{"formula": "ordered Hf0.5Ti0.5O2", "sg": "P2_12_12", "case": "(001) biaxial strain, ε = -2%", "xc": "PET-OMat-S (machine-learned potential)", "elastic strain energy [meV per atom]": 9.423, "mean in-plane stress σ∥ (positive = tensile) [GPa]": -6.559}
{"formula": "scheelite SrWO4", "case": "at 7.5 GPa", "xc": "MACE-MPA-0 (machine-learned potential)", "volume per atom [Å³/atom]": 14.1}
{"formula": "LaMnAsBi", "sg": "I4/mmm", "xc": "vdW-DF-C09", "density of states N(E) averaged over approximately EF ± 0.2 eV [states/eV per atom]": 1.115, "highest spin moment of any atom [μ_B]": 3.165}
{"formula": "cobalt palladium germanide (CoPdGe2)", "sg": "P2_1", "case": "(001) biaxial strain, ε = -3%", "xc": "SevenNet-l3i5 (machine-learned potential)", "elastic strain energy [meV per atom]": 5.885, "mean in-plane stress σ∥ (positive = tensile) [GPa]": -2.404}
{"formula": "barium silicide (BaSi)", "sg": "Cmcm", "case": "at the lattice parameters of BaGe", "xc": "DFT-PBEsol", "remark": "doubtful", "mean Fermi velocity ⟨vF⟩ [10⁵ m/s]": 2.748}
{"formula": "MgCdSnGeO6", "sg": "R3", "case": "(0001) biaxial strain, ε = -1.5%", "xc": "PBE0@PBE", "calculated Eg^dir [eV]": 4.126}
{"formula": "silver telluride (AgTe)", "sg": "P6_3/mmc", "xc": "DFT-PBEsol", "remark": "doubtful: it includes the strain energy of another functional's geometry", "relative energy E_rel (reference: Pnma structure) [meV per atom]": -5.72}
{"formula": "HfSi2O6", "sg": "C222", "case": "+2% uniaxial strain along [010]", "xc": "DFT-PBE", "conduction-band effective mass [m_e]": 0.60}
{"formula": "cubic perovskite YAlO3", "sg": "Pm-3m", "xc": "DFT (LDA)", "conduction-band effective mass [m_e]": 0.42}
{"formula": "SnGe", "sg": "Fmmm", "xc": "DFT-PBE", "lowest zone-centre optic mode frequency (negative when imaginary) [cm⁻¹]": 32.43}
{"formula": "indium copper oxide (InCuO)", "sg": "Cmme", "xc": "PW91", "volume per atom [Å³/atom]": 18.0}
{"formula": "LiAgTaNbO6", "sg": "R3", "case": "-1% [1-100] uniaxial strain", "xc": "DFT-PBE", "conduction-band effective mass [m_e]": 1.18}
{"formula": "intermetallic PtBi2", "sg": "P-3m1", "xc": "PET-MAD-S 1.6 (machine-learned potential)", "E_f [eV/atom]": -0.21}
{"formula": "ordered GaSb0.2As0.8", "sg": "R3m", "xc": "GFN1-xTB (tight binding)", "volume per atom [Å³/atom]": 25.1}
{"formula": "ZnSiS3", "sg": "Cc", "case": "-1.5% [001] uniaxial strain", "xc": "DFT-PBEsol", "volume per atom [Å³/atom]": 20.2}
{"formula": "K2Mn2Ge2O7", "sg": "P-31m", "xc": "PBE+U", "magnetic moment per atom [μ_B/atom]": 0.00}
{"formula": "monoclinic HfO2", "sg": "P2_1/c", "case": "(001) biaxial strain, ε = +0.75%", "xc": "DFT-PBE", "conduction-band effective mass [m_e]": 1.29}
{"formula": "SnGeSi2O8", "sg": "Pm", "xc": "DFT-r2SCAN", "remark": "doubtful: it includes the strain energy of another functional's geometry", "E_f [eV/atom]": -2.30}
{"formula": "zinc-blende Si0.5Ge0.5", "case": "(001) biaxial strain, ε = -1%", "xc": "DFT-PBEsol", "calculated density [g/cc]": 3.989, "⟨dNN⟩ [Å]": 2.388, "minimum first-shell coordination distance d_min of Ge [Å]": 2.388, "maximum distance from Ge to its first-shell neighbors [Å]": 2.388, "strain perpendicular to the (001) plane [%]": 0.756}
{"formula": "yttrium vanadium copper silicide (YVCu2Si4)", "sg": "P4mm", "xc": "optB88-vdW", "volume per atom [Å³/atom]": 15.6}
{"formula": "intermetallic PtCu3", "sg": "R-3m", "experiment": "PtCu3 (Pm-3m): formation enthalpy = -43.19 kJ/mol, or -0.1119 eV/atom (powder, direct synthesis calorimetry)", "xc": "DFT (LDA)", "E_f [eV/atom]": -0.04}
{"formula": "Mg2PBr", "sg": "P-6m2", "case": "+1.5% [1-100]/[11-20] shear strain", "xc": "HSE06@PBE", "calculated band gap [eV]": 1.62}
{"formula": "L12 NbIr3", "xc": "SevenNet-l3i5 (machine-learned potential)", "longitudinal sound speed in the polycrystalline material [km/s]": 4.984, "polycrystalline transverse sound velocity [km/s]": 2.426, "Debye temperature from elastic constants [K]": 327.7}
{"formula": "hafnium niobium titanium oxide (HfNbTi2O8)", "sg": "Cm", "case": "(001) biaxial strain, ε = +1.5%", "xc": "DFT-PBE", "calculated band gap [eV]": 0.00}
{"formula": "tetragonal ZrO2", "case": "(001) biaxial strain, ε = +1.2%", "experiment": "unstrained ZrO2 (P42/nmc): volume = 11.13 Å³/atom (diffraction)", "xc": "SevenNet-l3i5 (machine-learned potential)", "volume per atom [Å³/atom]": 12.0}
{"formula": "AgInPCl", "sg": "P3m1", "case": "(10-10) biaxial strain, ε = +4.5%", "xc": "DFT-PBE", "volume per atom [Å³/atom]": 29.1}
{"formula": "lutetium vanadium carbide (Lu5V2C7)", "sg": "Cmmm", "xc": "DFT-PBE", "cell length a [Å]": 7.855, "lattice constant b [Å]": 14.30, "cell length c [Å]": 3.355}
{"formula": "ordered MoSe0.25Te1.75", "sg": "Pm", "case": "(001) biaxial strain, ε = +1.5%", "xc": "HSE06@PBE", "calculated band gap [eV]": 1.04}
{"formula": "CaF2-type NiSi2", "case": "+2.4% [001] uniaxial strain", "xc": "DFT (LDA)", "density of states N(E) averaged over approximately EF ± 0.2 eV [states/eV per atom]": 0.303, "mean Fermi velocity ⟨vF⟩ [10⁵ m/s]": 6.930}
{"formula": "cadmium manganese sulfide (Cd4MnS5)", "sg": "R3m", "xc": "DFT-r2SCAN", "highest spin moment of any atom [μ_B]": 4.384}
{"formula": "InLi2F3", "sg": "Immm", "case": "at 4.5 GPa", "xc": "PBE+D4", "volume per atom [Å³/atom]": 11.9}
{"formula": "strontium indium vanadium oxide (SrInVO4)", "sg": "I4mm", "case": "at 5 GPa", "xc": "TPSS", "calculated band gap [eV]": 0.00}